formula  space group  system  functional  remark  result  measured
GaIn2AsPSb  Cm  -  PET-MAD-S 1.6 (machine-learned potential)  without LO-TO splitting  ω_max(Γ) 335 1/cm  -
AlZn3Li2  R-3m  -  DFT-PBEsol  -  bulk modulus B0 58 GPa  -
ordered AlP0.5As0.5  C2/m  in the Ga2PAs lattice  hybrid DFT (HSE06)  -  calculated energy band gap 0.90 eV  -
GaPtMg2Sr  I4mm  -  MS2  -  formation enthalpy -0.50 eV/atom  -
β-WP2  -  (001) in-plane biaxial strain of -2%  PET-OMAD-S (machine-learned potential)  -  V/N 14.2 Å³/atom  unstrained WP2 (Cmc21): volume = 14.64 Å³/atom (diffraction)
Cu2Te2S  C2/m  (001) in-plane biaxial strain of +3%  optB86b-vdW  -  density of electronic states g(E) within roughly 0.2 eV on either side of the Fermi level 0.458 states/eV per atom  -
Al2PtNb  P4/mmm  -  HISS  -  V/N 15.4 Å³/atom  -
Ga5Sb3Te3  Pmm2  -  optB88-vdW  doubtful: it includes the strain energy of another functional's geometry  formation enthalpy -0.20 eV/atom  -
ScCsSSe  R3m  -  DFT-PBEsol  -  directionally averaged long-wavelength refractive index 2.568  -
ordered Cd0.5Zn0.5I1.5Br0.5  P1  -  SCAN0  -  calculated lowest direct band-gap energy E_dir 4.442 eV  -
CuPt2Mo  P4/mmm  -  DFT-PBEsol  doubtful  e-ph resistivity at 300 K (I ∥ ab) 10.00 μΩ·cm; phonon-limited electrical resistivity ρc at 300 K 10.04 μΩ·cm; electron-phonon mass enhancement parameter λ 0.317; electron mean free path at 300 K 11.87 nm  -
ordered MgScMo0.5W0.5O4  C2/m  at 5 gigapascals  DFT (r2SCAN)  not the ground state; without LO-TO splitting  ω_max(Γ) 684 1/cm  -
ordered PbGe0.5Si4.5  P3m1  -  rev-vdW-DF2  -  V/N 23.5 Å³/atom  -
SnPbO3  Pnma  -  hybrid DFT (HSE06)  -  formation enthalpy -1.36 eV/atom  -
zincblende MgSe  -  (110) in-plane biaxial strain of +2%  hybrid DFT (HSE06)  -  calculated lowest direct band-gap energy E_dir 3.388 eV  unstrained MgSe (zincblende, F-43m): band gap = 4.0 eV
InPd2Sr  R-3m  -  hybrid DFT (HSE06)  -  calculated energy band gap 0.00 eV  -
Al4Ir5Mo  P4/mmm  -  DFT (r2SCAN)  -  V/N 13.7 Å³/atom  -
PtGe  P4/nmm  -  DFT (r2SCAN)  -  e-ph resistivity at 300 K (I ∥ ab) 12.48 μΩ·cm; phonon-limited electrical resistivity ρc at 300 K 10.35 μΩ·cm; electron-phonon mass enhancement parameter λ 0.204; electron mean free path at 300 K 20.65 nm  -
GaAl3Sb3As  Pmm2  +0.75% biaxial strain in the (100) plane  hybrid DFT (HSE06)  -  unit-cell parameter a 4.262 angstrom; b-axis length 8.626 angstrom; unit cell dimension c 6.074 angstrom; crystal density 4.394 g/cm3; mean distance to the closest neighbouring atom 2.582 angstrom; minimum distance from As to its nearest neighbors 2.495 angstrom  -
CuRh2Hf  P4/mmm  -  rev-vdW-DF2  -  lowest Γ-point phonon frequency excluding acoustic modes (imaginary reported as negative) 110.0 1/cm  -
Z-phase CrNbN  -  uniaxial strain ∥ [001]: +1%  MACE-MPA-0 (machine-learned potential)  -  energy difference ΔE with respect to the unstrained lattice 0.658 meV per atom; stress along the uniaxial loading direction (positive for tension) 2.017 GPa  -
ZnC4H4SeS3  P1  -  DFT-PBEsol  -  formation enthalpy -0.03 eV/atom  -
Al2Cu6B  Fm-3m  -  TM  -  density of electronic states g(E) within roughly 0.2 eV on either side of the Fermi level 0.298 states/eV per atom  -
Al4Pt  R-3m  -  DFT (r2SCAN)  -  V/N 15.6 Å³/atom  -